DFT results

AM05 predicts that Tl2ZnICl3 (No. 4) has a volume of 31.2 Å^3/atom.

SevenNet-l3i5 (machine-learned potential) predicts that MgScAlO4 (No. 160) has a volume of 11.1 Å^3/atom.

PET-OMAD-S (machine-learned potential) predicts that orthorhombic tridymite (SiO2) (No. 20) has a volume of 15.3 Å^3/atom. As measured, SiO2 (C2221) has a volume of 15.08 Å³/atom (diffraction).

DFT-LDA gives Al2PAs (Pmc21) a volume of 21.2 Å^3/atom.

SevenNet-l3i5 (machine-learned potential) predicts that MnS2 (No. 205) has a volume of 14.0 Å^3/atom.

MACE-MPA-0 (machine-learned potential) gives Pb3Si5 (No. 160) a volume of 27.9 Å^3/atom.

DFT-LDA gives Ca4Te3Se (Pm-3m) a volume of 28.9 Å^3/atom.

PET-MAD-S 1.6 (machine-learned potential) gives MoNbAs2 (No. 164) a volume of 16.9 Å^3/atom.